Computed values

Calculations on LaCrSi2 (Cmcm) with HSE (remark: not the ground state) yield an average volume per atom of 19.7 Å3/atom. Calculations on Sr2ZnS2F2 (P-4m2) with HSE yield an average volume per atom of 19.2 Å3/atom. With r²SCAN, we obtain for Al2B3P5 (Imm2, no. 44) an average volume per atom of 14.8 Å3/atom. Calculations on bismuth(III) nitride (BiN) (C2/m, no. 12) with PET-OMat-S+D3(BJ) (machine-learned potential) yield an average volume per atom of 33.4 Å3/atom. Calculations on rhombohedral barium metatitanate (R3m, no. 160) with r²SCAN yield an average volume per atom of 13.0 Å3/atom. Experimentally, it has a volume of 12.85 Å³/atom (diffraction). Calculations on AuBiS2 (R-3m, no. 166) (-0.75% equibiaxial strain in (0001)) with PET-OMat-S (machine-learned potential) yield an average volume per atom of 29.4 Å3/atom. Calculations on SrPtSn3 (Fmm2, no. 42) with r²SCAN yield an average volume per atom of 26.3 Å3/atom. With rMS-RPBEl, we obtain for Zr6Al2P (P-62m, no. 189) an average volume per atom of 20.5 Å3/atom. With GGA-PBEsol, we obtain for HfCo2Ag (P4/mmm, no. 123) an average volume per atom of 13.8 Å3/atom. With optB88-vdW, we obtain for Nb2Ru (P-3m1, no. 164) (at 8 gigapascals) an average volume per atom of 16.0 Å3/atom. With PET-MAD-S 1.6 (machine-learned potential), we obtain for Zr3GeO8 (I-42m) an average volume per atom of 11.0 Å3/atom. As measured, it has a volume of 10.91 Å³/atom (diffraction). With LDA, we obtain for BaSrPb2O6 (I-42m, no. 121) an average volume per atom of 15.1 Å3/atom. Calculations on InGa4P4Sb (Cm, no. 8) with r²SCAN yield an average volume per atom of 22.8 Å3/atom. Calculations on Y4ScAlN6 (C2/m, no. 12) with PET-OMat-S+D3(BJ) (machine-learned potential) yield an average volume per atom of 13.0 Å3/atom. Calculations on PbGe3Si (Imm2, no. 44) (+3% [010] uniaxial strain) with HSE yield an average volume per atom of 25.8 Å3/atom. Calculations on Ag2GeMoN4 (I-4, no. 82) with SOGGA yield an average volume per atom of 13.2 Å3/atom. Calculations on ScZrZn (P4/nmm, no. 129) with SevenNet-l3i5 (machine-learned potential) yield an average volume per atom of 20.7 Å3/atom. Calculations on KAgPtF6 (P312) with rev-vdW-DF2 yield an average volume per atom of 17.8 Å3/atom. Calculations on CdSnSiO5 (C2/c) with r²SCAN+SOC yield an average volume per atom of 12.2 Å3/atom. With HSE, we obtain for LiInZrSe3 (P21/m) an average volume per atom of 25.4 Å3/atom. With AM05, we obtain for niobium diphosphide (NbP2) (C2/m, no. 12) (+0.5% equibiaxial strain in (001)) an average volume per atom of 15.6 Å3/atom. With GGA-PBEsol, we obtain for AgSnF6 (P-1, no. 2) (-1.5% equibiaxial strain in (001)) (remark: doubtful: two programs disagree under PBEsol) an average volume per atom of 15.1 Å3/atom. Measurements on unstrained AgSnF6 (P-1) find a volume of 14.73 Å³/atom (diffraction). With r²SCAN, we obtain for ZrIrGe (P-62m, no. 189) an average volume per atom of 16.7 Å3/atom. Calculations on Rb2HOBr (P21/m, no. 11) with r²SCAN yield an average volume per atom of 26.4 Å3/atom.